First-principles data

r2SCAN run on As2 Cu1 La1 in R-3m, No. 166 finished: calculated band-gap energy = 0.0 eV
SCAN+rVV10 run on Cr2FeAl in Pmmm, +1.2% biaxial strain in the (001) plane (remark: doubtful) finished: calculated band-gap energy = 0.0 eV
LAK run on Hf1 Mg1 N2 in I41/amd, No. 141 finished: calculated band-gap energy = 1.5 eV
GW (G0W0 from HSE06) run on AuAlS2 in C2/c, -0.75% biaxial strain in the (001) plane finished: calculated band-gap energy = 1.5 eV
HSE06 run on Br4 Li2 Mg1 in Cmmm, No. 65, +1.5% [100]/[001] shear strain finished: calculated band-gap energy = 5.8 eV
GW (G0W0 from r2SCAN) run on CsPbBr3 (caesium lead bromide) in R-3c, No. 167, -1.5% (0001) biaxial strain finished: calculated band-gap energy = 3.3 eV
mBJ run on Cd1 Mg1 S1 Se1 in P3m1, No. 156, P = 4 GPa finished: calculated band-gap energy = 2.8 eV
GW (G0W0 from PBEsol) run on CdI2-type titanium(IV) telluride, +1.5% uniaxial deformation along [1-100] finished: calculated band-gap energy = 0.0 eV [experimental value: unstrained TiTe2 (P-3m1): band gap = 0 eV (metallic, no gap)]